Calculated properties

Crystal & Symmetry & Case & Functional & Remark & Result & experiment \\
\hline
Al2Mo5 & R-3m & - & MS2 & - & density of states N(E) averaged over approximately E_F ± 0.2 eV 0.852 states/eV per atom & - \\
Ta3TiC2Si2 & P3m1 & - & DFT-PBEsol & - & min. optical phonon freq. at Γ (imag. as negative) 83.24 1/cm & - \\
PbCoC2O6 & R-3m & - & DFT-r2SCAN & - & mass density 5.517 g/cc; average nearest-neighbor distance 1.521 angstrom; unit-cell edge length a 4.969 angstrom; c-axis lattice parameter 16.30 angstrom; avg. NN distance at the Co site (6 neighbors) 2.048 angstrom & - \\
InAl2BSb4 & P-4m2 & - & DFT-r2SCAN & - & formation energy 0.05 eV atom⁻¹ & - \\
SeOH2 & Pca2_1 & - & r2SCAN+D3(BJ) & doubtful & harmonic mean of the directional hole effective masses 3.261 m_e & - \\
Mg2LiAlTe4 & I-42m & - & DFT-r2SCAN & - & formation energy -0.96 eV atom⁻¹ & - \\
Ru9Pt & P-6m2 & at p = 2.5 GPa & DFT-r2SCAN & - & (V − V_0)/V_0 -0.748 % & - \\
ordered NiGe0.4Si0.6 & P2/m & - & WC & - & density of states N(E) averaged over approximately E_F ± 0.2 eV 0.409 states/eV per atom & - \\
Ru3CoCu6Al2 & Cm & - & PET-OMat-S (machine-learned potential) & - & min. optical phonon freq. at Γ (imag. as negative) 85.40 1/cm & - \\
Sr2VNbO6 & C2/m & NSP calculation & rev-vdW-DF2 & - & computed bandgap 0.00 eV & - \\
CsMg4PAs2 & P4/mmm & - & DFT-r2SCAN & - & Debye temperature (elastic) 287.5 K & - \\
molybdenum diselenide & C2/m & (100) biaxial strain, ε = +1.5% & r2SCAN+rVV10 & - & average volume per atom 21.2 Å3/atom & - \\
AlBN2 & R3m & constrained to the GaBN2 lattice & DFT-r2SCAN & without LO-TO splitting & top zone-centre optical mode 965 1/cm & - \\
POF & P2_1 & - & DFT (LDA) & - & conduction-band effective mass 1.01 m_e & - \\
ZnNi5 & P-62m & - & DFT-PBEsol & - & formation energy -0.06 eV atom⁻¹ & - \\
MnZn & P4/mmm & - & r2SCAN-L & - & computed bandgap 0.00 eV & - \\
TiV2Mo & Immm & - & DFT-r2SCAN & - & isotropic aggregate V_S 2.905 km s⁻¹; Debye temperature (elastic) 397.3 K & - \\
Y4AgZn & P4/mmm & - & DFT-r2SCAN & - & density of states N(E) averaged over approximately E_F ± 0.2 eV 1.264 states/eV per atom & - \\
InSeO3F & P-1 & on the lattice of ScSeO3F & DFT-PBEsol & - & average nearest-neighbor distance 1.834 angstrom; avg. NN distance at the In site (7 neighbors) 2.180 angstrom & - \\
C17H22O5S & P1 & at p = 3 GPa & r2SCAN+D3(BJ) & - & average volume per atom 7.6 Å3/atom & C17H22O5S (P1) at ambient pressure: volume = 9.11 Å³/atom (100 K, diffraction) \\
Ti2S & P6_3/mmc & - & DFT-HSE06 & - & average volume per atom 15.7 Å3/atom & Ti2S (Pnnm): volume = 14.72 Å³/atom (diffraction) \\
Cu4N & Pm-3m & constrained to the Co4N lattice & DFT-PBEsol & - & density of states N(E) averaged over approximately E_F ± 0.2 eV 0.295 states/eV per atom; G_H 86.52 GPa; VRH Young's modulus 234.8 GPa; single-crystal elastic constant C12 171.4 GPa; single-crystal elastic constant C44 57.80 GPa; isotropic Poisson ratio (VRH) 0.357 & - \\
In2SnC & P63/mmc & - & r2SCAN+SOC & - & average volume per atom 19.9 Å3/atom & - \\
CsH3Cd2S2O10 & C2/m & - & AM05 & - & formation energy -1.38 eV atom⁻¹ & - \\